DFT results

GaCo5La (P63/mmc, no. 194); GGA-PBE; volume: 14.3 Å³ per atom
Al7Co3Ti6 (Pmm2, no. 25), pressure: 15 GPa; EAM (force field); volume: 14.3 Å³ per atom
TaTi (Cmmm, no. 65); GGA-PBE; volume: 17.7 Å³ per atom
BiSbSeTe2 (C2/m), -3% biaxial strain in the (100) plane; PET-MAD-S 1.6+D3(BJ) (machine-learned potential); volume: 31.1 Å³ per atom
Zr5C2N3 (C2/m, no. 12); SevenNet-0 (machine-learned potential); volume: 12.7 Å³ per atom
Sc2O2Se (I4/mmm, no. 139), pressure: 3 GPa; WC; volume: 14.0 Å³ per atom
InNb2C MAX phase, biaxially strained by -0.75% in the (11-20) plane; CHGNet 0.3.0 (machine-learned potential); volume: 16.2 Å³ per atom
ScNaSe2 (I41/amd, no. 141); GGA-PBE; volume: 22.9 Å³ per atom
Ni2PrSb2 (I4/mmm, no. 139); MACE-MPA-0 (machine-learned potential) (remark: not the ground state); volume: 20.6 Å³ per atom
Al9NbZr2 (C2/m, no. 12); MACE-MPA-0 (machine-learned potential); volume: 16.5 Å³ per atom
B2 FeTi; DFT-LDA; volume: 12.0 Å³ per atom; vs expt.: volume 13.18 Å³/atom (diffraction)
NbTiCrN3 (P3m1, no. 156); PET-OMat-S (machine-learned potential); volume: 9.8 Å³ per atom
InAgOS (P3m1, no. 156); GGA-PBEsol; volume: 19.2 Å³ per atom
TiHf2Se6 (P-3m1, no. 164); PBE+D3(BJ); volume: 22.9 Å³ per atom
rock-salt ZnO (Fm-3m, no. 225), biaxially strained by -1% in the (111) plane; GGA-PBE; volume: 10.1 Å³ per atom; vs expt.: unstrained ZnO (P63mc): volume 11.90 Å³/atom (293 K, diffraction)
Zn5CdSeTe5 (P3m1, no. 156), biaxially strained by +1.6% in the (11-20) plane; GGA-PBEsol; volume: 28.5 Å³ per atom